{"formula": "CsEuI3", "sg": "Pnma, #62", "xc": "DFT-PBE", "formation energy [eV/atom]": -1.63}
{"formula": "Li3SbS4", "sg": "P-43n", "xc": "DFT-r2SCAN", "formation energy [eV/atom]": -0.92}
{"formula": "potassium tetrafluoroaluminate", "sg": "I41/a, #88", "xc": "DFT-PBE", "formation energy [eV/atom]": -3.33}
{"formula": "Ag2K2Se4Sn", "sg": "Ibam, #72", "xc": "DFT-r2SCAN", "formation energy [eV/atom]": -0.76}
{"formula": "Sn2Sr", "sg": "Fd-3m, #227", "xc": "DFT-PBE", "formation energy [eV/atom]": -0.16}
{"formula": "Cr2VO6", "sg": "Pna21", "xc": "r²SCAN+U", "formation energy [eV/atom]": -2.24}
{"formula": "Al2Pr5Ru3", "sg": "I213, #199", "xc": "DFT-r2SCAN", "formation energy [eV/atom]": -0.39}
{"formula": "CrTaSiO6", "sg": "P42nm", "xc": "r²SCAN+U", "formation energy [eV/atom]": -2.88}
{"formula": "Cs2PdS2", "sg": "Immm, #71", "xc": "optB86b-vdW", "formation energy [eV/atom]": -1.01}
{"formula": "Be2Ge2TiZn", "sg": "P4mm, #99", "xc": "r²SCAN+rVV10", "formation energy [eV/atom]": -0.03}
{"formula": "TaIr7", "sg": "Fm-3m", "xc": "DFT-r2SCAN", "formation energy [eV/atom]": -0.33}
{"formula": "Mg3O12Pt5", "sg": "Immm, #71", "xc": "DFT-r2SCAN", "formation energy [eV/atom]": -1.33}
{"formula": "H4MgY3", "sg": "P4/mmm, #123", "xc": "DFT-PBE", "formation energy [eV/atom]": -0.54}
{"formula": "Cl5K2Pt", "sg": "P4/mmm, #123", "xc": "HSEsol", "formation energy [eV/atom]": -1.39}
{"formula": "ErMg3", "sg": "Fm-3m", "xc": "DFT-PBE", "formation energy [eV/atom]": -0.06}
{"formula": "Sr2CoO3", "sg": "C2/m", "xc": "r²SCAN+U", "formation energy [eV/atom]": -2.44}
{"formula": "ruthenium diboride", "sg": "Pmmn, #59", "xc": "r²SCAN+rVV10", "formation energy [eV/atom]": -0.31}
{"formula": "H2IRbS", "sg": "Pmma, #51", "xc": "rev-vdW-DF2", "formation energy [eV/atom]": -0.66}
{"formula": "(C6H8N2)(I2)", "sg": "C2/m", "xc": "r²SCAN+D4", "formation energy [eV/atom]": -0.01}
{"formula": "GeNiU", "sg": "Pnma, #62", "xc": "DFT-PBEsol", "formation energy [eV/atom]": -0.41}
{"formula": "Ta6BP2", "sg": "P-62m", "xc": "DFT-r2SCAN", "formation energy [eV/atom]": -0.59}
{"formula": "AsHF6", "sg": "P-1", "xc": "r²SCAN+D4", "formation energy [eV/atom]": -2.10}
{"formula": "monoclinic lithium zirconate", "sg": "C2/c, #15", "xc": "r²SCAN+D4", "formation energy [eV/atom]": -3.00, "lab value": "formation enthalpy -1777 kJ/mol (298.15 K, isoperibol solution calorimetry)"}
{"formula": "CoMnP", "sg": "P4/nmm, #129", "xc": "r²SCAN+rVV10", "formation energy [eV/atom]": -0.37}